Computed values

α-molybdenum ditelluride, +1.5% strain applied along the [112̄0] axis
functional: hybrid DFT (HSE06)
calculated E_gap: 1.13 eV
lab value: unstrained MoTe2 (2H, P63/mmc): band gap = 1.0 eV (indirect, bulk)

hexagonal GST-147 (space group P3̄m1), (0001) plane strained biaxially by +2%, remaining dimensions unchanged
functional: HSE06@PBE
remark: doubtful: the step to a band edge, which was taken from another method's bands, may not hold here
calculated E_gap: 0.26 eV
lab value: GeSb4Te7 (amorphous): optical gap = 0.5 eV (film, optical transmission)

Bi₃Ca₆Br₂Cl (space group P31m)
functional: PBE0@PBE
calculated E_gap: 2.23 eV

BiRbSe₂ (space group R3̄m)
functional: PBE+D3(BJ)
calculated E_gap: 1.03 eV

GaIn₃P₄ (space group P4̄3m), (111) biaxial strain, ε = +2.4%
functional: PBE+D3(BJ)+SOC
calculated E_gap: 0.30 eV
lab value: In0.75Ga0.25P (P63mc): band gap = 1.6 eV (nanostructure, 10 K, photoluminescence assigned to band-to-band emission)

NbAs (space group I41md), -1.5% biaxial strain in the (100) plane
functional: HSE03
calculated E_gap: 0.00 eV
lab value: unstrained NbAs (I41md): band gap = 0 eV (a metal, no gap)

tetragonal hafnium dioxide, (110) biaxial strain, ε = -1%
functional: GW (G0W0 from PBE)
calculated E_gap: 6.32 eV
lab value: unstrained HfO2 (phase not stated): band gap = 5.8 eV (approximate)

AlScCu₂O₄ (space group C2/m)
functional: PBEsol+U
calculated E_gap: 2.54 eV

AlGaN₂ (space group P3m1)
functional: HSE06@PBE
calculated E_gap: 4.08 eV

Al₅P₂As₃ (space group R3m), in the unit cell of Ga₅P₂As₃
functional: DFT (r2SCAN)
calculated E_gap: 1.66 eV

iridium ditelluride (space group C2/m), (001) biaxial strain, ε = +2%
functional: DFT-PBE
calculated E_gap: 0.00 eV
lab value: unstrained IrTe2 (C2/m): band gap = 0 eV (a metal, no gap)

Zn₇CdS₈ (space group P3m1), +3.6% shear deformation between [0001] and [11̄00]
functional: HSE06@PBE
calculated E_gap: 2.56 eV